Na3BN2 [P2_1/c] | DFT-r2SCAN | V/N 14 A^3/atom; vs expt.: volume 13.87 Å³/atom (diffraction)
Ba2LaCu2TaO8 [P4/mmm] | DFT-r2SCAN | V/N 14 A^3/atom; vs expt.: volume 13.55 Å³/atom (diffraction)
AgIn5Se8 [P-42m] | r2SCAN+rVV10 | V/N 28 A^3/atom; vs expt.: volume 27.86 Å³/atom (diffraction)
SrBe2N2 [I4/mcm] | DFT-r2SCAN | V/N 12 A^3/atom; vs expt.: volume 11.93 Å³/atom (diffraction)
KPuO2(CO3) [P6_3/mmc] | DFT-r2SCAN | V/N 14 A^3/atom; vs expt.: volume 13.78 Å³/atom (diffraction)
Sr4CrMoO8 [C2/m] | r2SCAN+U | V/N 14 A^3/atom
K2La2Ti3O10 [I4/mmm] | DFT-r2SCAN | V/N 13 A^3/atom
WMoS4 [P-3m1] | r2SCAN+rVV10 | V/N 18 A^3/atom
Th2S3-type titanium(III) oxide | r2SCAN+U | V/N 9 A^3/atom; vs expt.: Ti2O3 (R-3c): volume 10.44 Å³/atom (diffraction)
BiCdO2Cl [P21/m] | r2SCAN+rVV10 | V/N 19 A^3/atom; vs expt.: volume 18.65 Å³/atom (293 K, diffraction)
MgNiF6 [R-3] | r2SCAN+U | V/N 11 A^3/atom
LaEr3S6 [P2_1/m] | DFT-r2SCAN | V/N 23 A^3/atom
Ti2Bi [I4/mmm] | DFT-r2SCAN | V/N 22 A^3/atom
AgBi3O2(PO4)2 [P1] | DFT-r2SCAN | V/N 14 A^3/atom
brownmillerite-type dicalcium ferrite | r2SCAN+U | V/N 12 A^3/atom; vs expt.: volume 12.46 Å³/atom (diffraction)